Simulation summary

monoclinic In₅PAs₂Sb₂ (space group No. 12)
functional: DFT-PBEsol
Debye temperature from elastic constants: 197.4 K

orthorhombic Ba₂BiInS₅ (space group No. 36)
functional: DFT-HSE06
length of lattice vector a: 4.170 Å
b lattice parameter: 18.48 Å
unit-cell parameter c: 12.92 Å
volumetric mass density: 5.064 g/cm³
average distance from each atom to its closest neighbor: 2.683 Å
lab value: a = 4.253, b = 18.252, c = 12.685 Å (293 K, diffraction, on the paper's own axes), density = 5.118 g/cm³ (single crystal, 293 K, X-ray density, single-crystal X-ray diffraction)

TaFe3Ni2 (space group Fmm2)
functional: DFT-PBEsol
density of states within about 0.2 eV of the Fermi energy: 0.816 states/eV per atom
spin polarisation near the Fermi level: -48.95 %
Hill shear modulus: 64.20 GPa
aggregate Young's modulus Y (VRH): 174.5 GPa
largest atomic spin magnetic moment: 2.493 μB
VRH Poisson's ratio: 0.359

tetragonal CaScP (space group No. 129)
functional: DFT-HSE06
calculated band-gap energy: 0.00 eV

orthorhombic AuSnSb₂ (space group No. 65), at 0.5 GPa
functional: DFT-HSE06
atomic volume: 25.4 Å³ per atom

Sc2In3AlN6 (space group Cmmm)
functional: DFT-PBEsol
orientationally averaged effective hole mass (harmonic average): 0.513 m0
Hill shear modulus: 119.5 GPa
aggregate Young's modulus Y (VRH): 297.6 GPa
VRH Poisson's ratio: 0.246
polycrystalline longitudinal elastic wave velocity v_l: 7.342 km s⁻¹

rhombohedral BaBiAsB₂O₇ (space group No. 146)
functional: DFT-HSE06
calculated band-gap energy: 4.54 eV

monoclinic Sc₄TiO₈ (space group No. 12), +0.75% biaxial strain in the (010) plane
functional: DFT-PBEsol
remark: without LO-TO splitting
highest Γ-point phonon frequency: 695 1/cm

hexagonal C₆N₆O₃ (space group No. 176)
functional: rVV10
ΔE_f: 0.00 eV atom⁻¹

rhombohedral RbZn₂BO₃Br₂ (space group No. 155)
functional: r2SCAN+D4
atomic volume: 23.3 Å³ per atom

orthorhombic Cu₂In₄SbPSe₄ (space group No. 21)
functional: DFT-PBEsol
atomic volume: 25.9 Å³ per atom

rhombohedral Ta₂Si₃C₄Ge (space group No. 160), at 6 GPa
functional: HISS
density of states within about 0.2 eV of the Fermi energy: 0.149 states/eV per atom

orthorhombic KBaTi₂O₆ (space group No. 25)
functional: MACE-MPA-0 (machine-learned potential)
Hill shear modulus: 60.30 GPa
aggregate Young's modulus Y (VRH): 151.2 GPa
VRH Poisson's ratio: 0.254
polycrystalline longitudinal elastic wave velocity v_l: 6.218 km s⁻¹
v_t (polycrystal): 3.573 km s⁻¹
Debye temperature from elastic constants: 503.2 K

tetragonal Rb₂Cd₂H₄ClF (space group No. 139)
functional: PET-MAD-S 1.6 (machine-learned potential)
Hill shear modulus: 21.05 GPa
aggregate Young's modulus Y (VRH): 53.63 GPa
single-crystal elastic constant C11: 105.9 GPa
single-crystal elastic constant C12: 10.15 GPa
single-crystal elastic constant C13: 16.80 GPa
single-crystal elastic constant C33: 63.60 GPa

rhombohedral Mg₄N₂BrI (space group No. 166)
functional: B3LYP+SOC
atomic volume: 16.8 Å³ per atom

trigonal HfV₃C₂N₂ (space group No. 156)
functional: DFT-HSE06
remark: doubtful: it includes the strain energy of another functional's geometry
ΔE_f: -0.64 eV atom⁻¹